Calculated properties

Task: estimate the GW (G0W0@r2SCAN) result for ordered CuGaTe$_{0.5}$Se$_{1.5}$ (C2).
Answer: calculated least direct gap 1.28 eV, calculated band gap with spin-orbit coupling 1.23 eV and calculated least direct gap with spin-orbit coupling 1.23 eV

Q: What does GW (G0W0@r2SCAN) give for La2 O4 (C2/m)?
A: The calculated least direct gap is 5.87 eV, the calculated band gap with spin-orbit coupling is 5.77 eV and the calculated least direct gap with spin-orbit coupling is 5.88 eV.

Q: What does HSE06 hybrid DFT give for Ca2 O5 Rh1 Sr1 (Immm)?
A: The calculated least direct gap is 1.63 eV.

Task: estimate the G0W0@r2SCAN result for geikielite (MgTiO$_{3}$) (R$\bar{3}$) (on the r2SCAN structure).
Answer: calculated least direct gap 5.73 eV
As measured, MgTiO3 (R-3) has a band gap of 3.7 eV (geikielite).

Q: What does HSE06 hybrid DFT give for Na6OsO6(O2) (P-1)?
A: The calculated least direct gap is 0.74 eV, the calculated band gap with spin-orbit coupling is 0.65 eV and the calculated least direct gap with spin-orbit coupling is 0.66 eV.

Task: estimate the GW (G0W0@r2SCAN) result for Hf2 Lu2 O7 (C2/m).
Answer: calculated least direct gap 6.66 eV, calculated band gap with spin-orbit coupling 6.32 eV and calculated least direct gap with spin-orbit coupling 6.52 eV

Q: What does HSE06 hybrid DFT give for Br3 Cl4 Rb8 (C2/m)?
A: The calculated least direct gap is 0.84 eV.

Q: What does GW (G0W0@r2SCAN) give for Cu2MgSnS4 (I-42m)?
A: The calculated least direct gap is 1.45 eV, the calculated band gap with spin-orbit coupling is 1.43 eV and the calculated least direct gap with spin-orbit coupling is 1.43 eV.
In experiments on it, the band gap is 1.6 eV.

Q: What does G0W0@PBE give for CaV2O6 (C2/m) (on the r2SCAN structure)?
A: The calculated least direct gap is 4.94 eV.

Task: estimate the r2SCAN meta-GGA result for F9 Pd1 Pt2 (C2).
Answer: calculated least direct gap 0.23 eV and calculated band gap with spin-orbit coupling 0.19 eV

Q: What does GW (G0W0@r2SCAN) give for Ag1 Bi3 O6 (P2/m)?
A: The calculated least direct gap is 1.58 eV, the calculated band gap with spin-orbit coupling is 1.47 eV and the calculated least direct gap with spin-orbit coupling is 1.56 eV.

Q: What does GW (G0W0@r2SCAN) give for V2Mo2O11 (R-3m)?
A: The calculated least direct gap is 1.41 eV, the calculated band gap with spin-orbit coupling is 1.39 eV and the calculated least direct gap with spin-orbit coupling is 1.39 eV.

Q: What does G0W0@PBE give for Ru2Ge3 (P-4c2) (on the r2SCAN structure)?
A: The calculated least direct gap is 0.58 eV.
Experiment gives it a band gap of 0.34 eV (tetragonal high-temperature phase, high-temperature phase, gap derived from resistivity, resistivity vs temperature).

Task: estimate the GW (G0W0@r2SCAN) result for I-Cu$_{2}$WS$_{4}$ (I$\bar{4}$2m).
Answer: calculated least direct gap 2.90 eV, calculated band gap with spin-orbit coupling 2.51 eV and calculated least direct gap with spin-orbit coupling 2.87 eV
In the lab, it shows a band gap of 2.1 eV (powder, diffuse reflectance).

Task: estimate the G0W0@HSE06 result for Ag7AsS6 (P213) (on the r2SCAN structure).
Answer: calculated least direct gap 1.92 eV

Task: estimate the GW (G0W0@r2SCAN) result for Cu3 S2 Se2 Ta1 (Cmm2).
Answer: calculated least direct gap 3.26 eV, calculated band gap with spin-orbit coupling 2.78 eV and calculated least direct gap with spin-orbit coupling 3.24 eV

Task: estimate the GW (G0W0@r2SCAN) result for ordered Mg$_{0.2}$Zn$_{0.8}$O (P3m1).
Answer: calculated least direct gap 3.42 eV, calculated band gap with spin-orbit coupling 3.40 eV and calculated least direct gap with spin-orbit coupling 3.40 eV
As measured, Mg0.2Zn0.8O (alloy, Fm-3m) has a smallest direct gap of 4.73 eV (film, abstract says band gap). As measured, Mg0.2Zn0.8O (alloy, wurtzite, P63mc) has an optical gap of 3.75 eV (film, 300 K, nominal composition, Mg fraction 0.1725 by EDX, Tauc plot of absorption).

Q: What does GW (G0W0@HSE06) give for NiZr2S4 (Cm)?
A: The calculated least direct gap is 0.62 eV, the calculated band gap with spin-orbit coupling is 0.62 eV and the calculated least direct gap with spin-orbit coupling is 0.62 eV.

Task: estimate the G0W0@HSE06 result for rutile (TiO$_{2}$) (on the r2SCAN structure).
Answer: calculated least direct gap 3.61 eV
In experiments on it, the smallest direct gap is 3.2 eV (rutile).

Task: estimate the G0W0@r2SCAN result for half-Heusler DyNiSb (on the r2SCAN structure) (remark: 4f levels left out).
Answer: calculated least direct gap 1.46 eV

Task: estimate the evGW0 result for ordered Ba$_{0.5}$Sr$_{0.5}$TiO$_{3}$ (Fm$\bar{3}$m) (on the r2SCAN structure).
Answer: calculated least direct gap 3.66 eV
Experiment gives Ba0.5Sr0.5TiO3 (alloy, Pm-3m) a smallest direct gap of 3.96 eV (film, optical transmittance).

Task: estimate the MS2 result for In1 Na1 Se2 (R$\bar{3}$m).
Answer: calculated least direct gap 1.67 eV

Q: What does GW (G0W0@r2SCAN) give for Y2Cu2O2SeS (P4mm)?
A: The calculated least direct gap is 2.67 eV, the calculated band gap with spin-orbit coupling is 2.64 eV and the calculated least direct gap with spin-orbit coupling is 2.64 eV.

Task: estimate the evGW0 result for monazite-type SrCrO$_{4}$ (on the r2SCAN structure).
Answer: calculated least direct gap 5.59 eV

Task: estimate the GW (G0W0@HSE06) result for Cu2ZnSnTe2Se2 (C2).
Answer: calculated least direct gap 0.82 eV

Q: What does GW (G0W0@r2SCAN) give for Ag1 Cu1 Ga2 O4 (P$\bar{6}$m2)?
A: The calculated least direct gap is 2.83 eV, the calculated band gap with spin-orbit coupling is 1.63 eV and the calculated least direct gap with spin-orbit coupling is 2.78 eV.

Q: What does GW (G0W0@r2SCAN) give for ordered CuGaTe$_{1.5}$S$_{0.5}$ (C2)?
A: The calculated least direct gap is 1.48 eV, the calculated band gap with spin-orbit coupling is 1.39 eV and the calculated least direct gap with spin-orbit coupling is 1.39 eV.

Q: What does HSE06 hybrid DFT give for As1 Mn2 N2 Sr1 (P$\bar{1}$)?
A: The calculated least direct gap is 0.78 eV.

Q: What does GW (G0W0@r2SCAN) give for Cu1 Nb1 O3 (C2/m)?
A: The calculated least direct gap is 2.31 eV, the quasiparticle weight at valence top is 0.66, the quasiparticle weight at conduction bottom is 0.75, the calculated band gap with spin-orbit coupling is 2.28 eV and the calculated least direct gap with spin-orbit coupling is 2.30 eV.
In experiments on it, the smallest direct gap is 2.09 eV (powder, diffuse reflectance) and the band gap is 2.0 eV.

Q: What does HSE06 hybrid DFT give for Mo2 O8 Sb1 (C2/m)?
A: The calculated least direct gap is 0.89 eV.

Task: estimate the GW (G0W0@r2SCAN) result for Cl1 Cs1 O3 U1 (P2$_{1}$/m).
Answer: calculated least direct gap 4.06 eV, calculated band gap with spin-orbit coupling 3.61 eV and calculated least direct gap with spin-orbit coupling 3.61 eV

Task: estimate the G0W0@HSE06 result for Cl1 O3 Pb1 V1 (Pnma) (on the r2SCAN+rVV10 structure).
Answer: calculated least direct gap 3.91 eV
In the lab, Cl1 O3 Pb1 V1 (Pnma) shows a band gap of 2.25 eV (powder, diffuse reflectance).